Simulation summary

At the LDA level, Ga4SeS3 [No. 156] (+1.5% biaxial (0001) strain at constant perpendicular cell length) shows a theoretical smallest valence-to-conduction band gap at the same k-point of 0.877 eV.
At the HSE06@PBE level, CaGa4O7 [No. 15] ((001) in-plane biaxial strain of +1%) shows a theoretical smallest valence-to-conduction band gap at the same k-point of 4.101 eV.
At the HSE06 level, K2Li8TaNbO10 [No. 1] (+1.6% biaxial (010) strain at constant perpendicular cell length) shows a theoretical smallest valence-to-conduction band gap at the same k-point of 5.693 eV.
In the lab, unstrained BAs (zinc blende, F-43m) shows a smallest direct gap of 4.12 eV (300 K, spectroscopic ellipsometry). According to GW (G0W0 from PBE), wurtzite BAs [P63mc] (-1.2% biaxial strain in the (0001) plane) has a theoretical smallest valence-to-conduction band gap at the same k-point of 3.061 eV.
At the HSE06@PBE level, In2GaAl3N6 [Cm] (-0.75% biaxial strain in the (001) plane) shows a theoretical smallest valence-to-conduction band gap at the same k-point of 2.572 eV.
According to rev-vdW-DF2, Mo2S3Se [No. 26] has a theoretical smallest valence-to-conduction band gap at the same k-point of 1.369 eV.
As measured, Ga0.5In0.5P (alloy, F-43m) has a band gap of 1.9 eV (298 K, direct, random alloy (disordered Ga/In)). According to HSE06@PBE, CuAu-ordered InGaP2 [No. 115] has a theoretical smallest valence-to-conduction band gap at the same k-point of 1.482 eV.
In experiments on FeBO3 (R-3c), the ordered moment is 4.7 μB (for Fe, at 77 K). According to HSE03, calcite-type iron borate [No. 167] (↑↓↑↓ spin stacking of (0001) planes) has a theoretical smallest valence-to-conduction band gap at the same k-point of 3.238 eV and a largest on-site spin moment of 4.240 μB.
At the r2SCAN level, K6ZnSe4 [No. 186] (+1.5% biaxial (0001) strain at constant perpendicular cell length) shows a theoretical smallest valence-to-conduction band gap at the same k-point of 2.029 eV.
According to LDA, HZO [No. 115] has a theoretical smallest valence-to-conduction band gap at the same k-point of 4.274 eV.
At the WC level, a sheet of PdTe2 shows a theoretical smallest valence-to-conduction band gap at the same k-point of 1.308 eV.
At the PBE0@PBE level, MgZnW2O8 [No. 3] ((001) in-plane biaxial strain of +2%) shows a theoretical smallest valence-to-conduction band gap at the same k-point of 5.574 eV.
At the LDA level, sodium germanate [No. 36] (keeping the Na2SiO3 lattice) shows a theoretical smallest valence-to-conduction band gap at the same k-point of 3.467 eV.
At the GLLB-SC level, Ge3Si3N8 [No. 5] (-0.5% uniaxial deformation along [100]) shows a theoretical smallest valence-to-conduction band gap at the same k-point of 4.522 eV.
According to MS2, scandium tantalate [No. 14] (keeping the YTaO4 lattice) has a theoretical smallest valence-to-conduction band gap at the same k-point of 2.669 eV.
According to PW91, Ti2Pt2GeSi [No. 115] ((001) in-plane biaxial strain of -0.75%) has a theoretical smallest valence-to-conduction band gap at the same k-point of 0.835 eV.
As measured, unstrained Ge2SSe (alloy, Pnma) has a smallest direct gap of 1.38 eV (polarised absorption and photoreflectance). At the SCAN level, Ge2SSe [No. 31] ((010) in-plane biaxial strain of +0.8%) shows a theoretical smallest valence-to-conduction band gap at the same k-point of 1.332 eV.
According to PBE, SnMgO2 [No. 99] (under 4 GPa) has a theoretical smallest valence-to-conduction band gap at the same k-point of 1.660 eV.
According to PBE+D4, InGa3Se3S [No. 156] ([11-20], [0001] shear strain component = +3%) has a theoretical smallest valence-to-conduction band gap at the same k-point of 0.560 eV.
According to PBE, ZnSiO3 [Ibam] (+1% biaxial strain in the (100) plane) has a theoretical smallest valence-to-conduction band gap at the same k-point of 3.598 eV.
At the PBEsol level, MgZn3S2Se2 [No. 8] shows a theoretical smallest valence-to-conduction band gap at the same k-point of 1.514 eV.
According to HSE06@PBE, Zn2HfSnO6 [No. 146] has a theoretical smallest valence-to-conduction band gap at the same k-point of 4.551 eV.
At the HSE06@PBE level, SnGe2Si3N8 [Pm] (+2.4% biaxial strain in the (001) plane) shows a theoretical smallest valence-to-conduction band gap at the same k-point of 3.957 eV.
In the lab, unstrained GaAs (F-43m) shows a band gap of 1.42 eV (300 K, bulk). According to PBEsol0, zinc-blende gallium arsenide [No. 216] ((001) in-plane biaxial strain of +1.5%) has a theoretical smallest valence-to-conduction band gap at the same k-point of 1.474 eV.